First-principles data

We ran DFT (PBE) on SnHfO4 (P-421m) (remark: without LO-TO splitting) and found that its highest Γ-point phonon frequency is 748 cm⁻¹.
We ran r2SCAN meta-GGA on Cd2SeTe (R3m) (remark: without LO-TO splitting) and found that its highest Γ-point phonon frequency is 174 cm⁻¹.
We ran EAM (force field) on PtCuAl (F-43m) (remark: without LO-TO splitting) and found that its highest Γ-point phonon frequency is 278 cm⁻¹.
We ran PBE+D3(BJ) on In4TeSeS2 (P3m1) (remark: without LO-TO splitting) and found that its highest Γ-point phonon frequency is 260 cm⁻¹.
When NiAs-type MoN (P63/mmc) is calculated with DFT (PBE) (remark: without LO-TO splitting), the highest Γ-point phonon frequency is 556 cm⁻¹.
When HfZrMoN3 (P-3m1) is calculated with PET-OMat-S (machine-learned potential) (remark: without LO-TO splitting), the highest Γ-point phonon frequency is 558 cm⁻¹.
We ran SevenNet-0 (machine-learned potential) on TaSi3C4 (P3m1) (remark: without LO-TO splitting) and found that its highest Γ-point phonon frequency is 819 cm⁻¹.
When ordered Ga0.5Al0.5As (P3m1) is calculated with DFT-LDA (remark: without LO-TO splitting), the highest Γ-point phonon frequency is 363 cm⁻¹.
When TiO2 (Fm-3m) (on the lattice of ZrO2) is calculated with DFT (PBE) (remark: without LO-TO splitting), the highest Γ-point phonon frequency is 427 cm⁻¹. Experiment gives unstrained TiO2 (rutile, P42/mnm) a highest zone-centre phonon of 826 cm⁻¹ (single crystal, B2g mode).
When Sr2CaO3 (P-3m1) (+1.2% biaxial strain in the (0001) plane) is calculated with SevenNet-0 (machine-learned potential) (remark: without LO-TO splitting), the highest Γ-point phonon frequency is 409 cm⁻¹.
We ran EAM (force field) on Zr2FePd3 (R-3m) (remark: without LO-TO splitting) and found that its highest Γ-point phonon frequency is 306 cm⁻¹.
When 2H-Ge is calculated with GFN1-xTB (tight binding) (remark: without LO-TO splitting), the highest Γ-point phonon frequency is 231 cm⁻¹. In the lab, Ge (P63/mmc) shows a highest zone-centre phonon of 299 cm⁻¹ (4-layer polytype, powder, Raman).
When Na2NiF6 (Fm-3m) is calculated with DFT (PBE) (remark: without LO-TO splitting), the highest Γ-point phonon frequency is 635 cm⁻¹.
We ran PET-OMAD-S+D3(BJ) (machine-learned potential) on InAlPSb (Pmm2) (-2% uniaxial strain along [001]) (remark: without LO-TO splitting) and found that its highest Γ-point phonon frequency is 396 cm⁻¹.
When ZrTiCo2As2 (P-4m2) is calculated with DFT-LDA (remark: without LO-TO splitting), the highest Γ-point phonon frequency is 305 cm⁻¹.
We ran DFT (PBEsol) on L10 CoPt (P4/mmm) (remark: without LO-TO splitting) and found that its highest Γ-point phonon frequency is 224 cm⁻¹.
When Al2PAs (P3m1) is calculated with PBE+D4 (remark: without LO-TO splitting), the highest Γ-point phonon frequency is 423 cm⁻¹.
When SrCeO3 (P3m1) (-4.5% biaxial strain in the (0001) plane) is calculated with DFT (PBE) (remark: without LO-TO splitting), the highest Γ-point phonon frequency is 498 cm⁻¹.
We ran PET-OMat-S (machine-learned potential) on MnFePt2Ni4 (Pmmm) (remark: without LO-TO splitting) and found that its highest Γ-point phonon frequency is 248 cm⁻¹.
When PbHgSe2 (R-3m) is calculated with MACE-MPA-0 (machine-learned potential) (remark: without LO-TO splitting), the highest Γ-point phonon frequency is 126 cm⁻¹.
When ordered CdS0.5Se0.5 (Pmn21) is calculated with PET-MAD-S 1.6 (machine-learned potential) (remark: without LO-TO splitting), the highest Γ-point phonon frequency is 274 cm⁻¹.
We ran DFT (PBE) on KLiNb2O6 (R3) (remark: without LO-TO splitting) and found that its highest Γ-point phonon frequency is 889 cm⁻¹.
When GaP (F-43m) (on the lattice of InP) is calculated with PBEsol+D3(BJ) (remark: without LO-TO splitting), the highest Γ-point phonon frequency is 288 cm⁻¹. As measured, unstrained GaP (zinc blende, F-43m) has a highest zone-centre phonon of 367.3 cm⁻¹ (300 K, Raman scattering).
When FeMn (Pm-3m) (at 10 GPa) is calculated with PET-OMat-S (machine-learned potential) (remark: without LO-TO splitting), the highest Γ-point phonon frequency is 288 cm⁻¹.